Calculated properties

formula, symmetry, system, functional, volume per atom [Å³ per atom], measured
Rh3P3I4Cl2, Cm, -, MACE-MPA-0+D3(BJ) (machine-learned potential), 24.6, -
MoNi4, I4/m, -3% biaxial strain in the (001) plane, r2SCAN, 11.1, unstrained MoNi4 (I4/m): volume = 11.66 Å³/atom (diffraction)
IrLa, "Cmcm, orthorhombic", -, vdW-DF, 24.9, -
PtBi3In6, "Cm, monoclinic", -, PBEsol, 28.0, -
Sn5Si2C, "P3m1, trigonal", at a pressure of 4 GPa, r2SCAN+SOC, 24.7, -
CuHf3N4, Pm-3m, -, PBEsol, 11.0, -
InVTiC, "P-6m2, hexagonal", -, BLYP, 15.0, -
Zn3Cd4S6Se, "R3m, rhombohedral", at a pressure of 2 GPa, HSE06, 22.8, -
AlZn3Mg2, "R-3m, rhombohedral", +0.8% (0001) biaxial strain, HSE06, 17.5, -
SnY4Ge3, "Cm, monoclinic", -, r2SCAN, 24.0, -
InYCu4, F-43m, -, LDA, 14.5, -
RbHS, "Cmcm, orthorhombic", -, PBEsol, 24.8, -
GaCsF4, "P4/mmm, tetragonal", -, PBEsol, 16.2, -
AlTlCu2Se4, "I-42m, tetragonal", -, r2SCAN, 23.6, -
orthorhombic perovskite InYO3, -, -, HSE06, 12.9, InYO3 (P63cm): volume = 13.86 Å³/atom (diffraction)
Ge6SiC, "R3m, rhombohedral", "ε_[0001] = -0.5%, uniaxial", GFN1-xTB (tight binding), 21.1, -
CuPSe, "Pnma, orthorhombic", -, PET-OMAD-S (machine-learned potential), 18.9, -
InMoHfN, "P-3m1, trigonal", -, r2SCAN, 15.8, -
ZnPb2S3, "Cmcm, orthorhombic", -, PBEsol, 22.8, -
Cu2NaAsTe4, "I-42m, tetragonal", -, r2SCAN, 29.6, -
Pt2Mo2Ti3Hf, "I4mm, tetragonal", -, PBEsol, 15.9, -
Pb2SSe, "I41/amd, tetragonal", at a pressure of 2 GPa, r2SCAN+SOC, 27.0, -
HfAl2N2, "R-3m, rhombohedral", -, HSE06+D3(BJ), 11.0, -
GaP, "P63/mmc, hexagonal", at a pressure of 2 GPa, HSE06, 16.5, GaP (F-43m) at ambient pressure: volume = 20.24 Å³/atom (diffraction)